DFT results

Crystal; Space group; Case; Theory; Remark; Result; observed
rock salt barium oxide; -; uniaxial strain ∥ [001]: +0.8%; r²SCAN; -; "elastic strain energy 0.441 meV/atom; axial stress under uniaxial loading (tensile positive) 0.813 GPa"; -
Cu2TlAlSe4; I-4; -; GGA-PBEsol; -; compression modulus 64 GPa; -
c-zirconia; -; -; HSE; -; V/N 11 Å^3/atom; volume 11.34 Å³/atom (diffraction)
Cs2NaAlBrF5; I4mm; -; r²SCAN; -; "D_calc 3.971 g/cm3; mean nearest-neighbour distance 2.205 Å; unit cell dimension a 6.632 Å; lattice constant c 9.331 Å; average distance from F to the nearest atom 1.802 Å; average distance from Br to the nearest atom 2.643 Å"; -
HfTi2InB; P4/mmm, no. 123; -; PET-OMat-S (machine-learned potential); -; compression modulus 122 GPa; -
NbTiC; Pmmn; -; HSE; doubtful: it includes the strain energy of another functional's geometry; formation energy from the elements -0.7 eV/atom; -
CoNiW2As4; P-3m1, no. 164; lattice parameters set to CoNiW2P4 values; PBEsol+DMFT; -; calculated E_gap 0.0 eV; -
Pd5SiP; P4/mmm, no. 123; -; GGA-PBEsol; -; formation energy from the elements -0.5 eV/atom; -
Ti4AlAsN2; P-6m2; -; PET-MAD-S 1.6 (machine-learned potential); -; lowest optical phonon frequency at Γ (imaginary shown as negative) 122.9 cm-1; -
CaPtAs; P-6m2; -; GGA-PBEsol; doubtful; mean magnitude of the group velocity on the Fermi surface 6.259 10⁵ m/s; -
Sc2AlN3; Cmcm, no. 63; -; PET-OMat-S (machine-learned potential); -; V/N 11 Å^3/atom; -
Cu2In3; P-3m1, no. 164; -; BEEF-vdW; without LO-TO splitting; highest optical phonon frequency at Γ 142 cm-1; -
MoNi3; Pmmm, no. 47; -; GGA-PBEsol; -; "lowest optical phonon frequency at Γ (imaginary shown as negative) 115.1 cm-1; electron-phonon coupling parameter 0.371; electron mean free path (EMFP) at 300 K 5.165 nm"; -
VWCo2Sb2; P-4m2, no. 115; -; optB86b-vdW+SOC; -; "average DOS within approximately ±0.2 eV of the Fermi level 1.010 states/eV per atom; largest local magnetic moment (spin contribution) 2.027 μ_B; maximum absolute site-resolved orbital moment m_orb 0.065 μ_B"; -
magnesium germanium nitride (MgGeN2); R-3m, no. 166; -; GGA-PBEsol; -; electron effective mass 0.39 m0; -
Cu2GaBTe2Se2; C2; -; SCAN; doubtful: it includes the strain energy of another functional's geometry; mixing energy relative to Cu2GaBSe4 and Cu2GaBTe4 in the I-4 structure 24.70 meV/atom; -
LaAuOS; Cmme, no. 67; -; vdW-DF2; -; lowest optical phonon frequency at Γ (imaginary shown as negative) 32.64 cm-1; -
Bi4SOSe2Cl4; Cm; +3% uniaxial strain along [001]; r2SCAN+D3(BJ); -; calculated E_gap 1.8 eV; -
Pb4GeSn3; Cmm2; -; r²SCAN; -; V/N 37 Å^3/atom; -
ScPd4AlGa2; P4/mmm, no. 123; -; r²SCAN; -; "D_calc 8.740 g/cm3; mean nearest-neighbour distance 2.672 Å; mean Al-site bond distance (CN = 8) 2.644 Å"; -
HfZrSi; Ima2, no. 46; -; r²SCAN; -; V/N 19 Å^3/atom; -
ordered Ba2Si0.5Ge0.5O2Se2; Pm, no. 6; -; r²SCAN; without LO-TO splitting; highest optical phonon frequency at Γ 897 cm-1; -
C3BrN; P2_1/m, no. 11; -; rVV10; doubtful: it relaxed to a cell whose proportions differ from the given one's by over 8%; compression modulus 16 GPa; -
NaCl-type cesium fluoride; -; -; GGA-PBEsol; -; V/N 26 Å^3/atom; volume 27.11 Å³/atom (diffraction)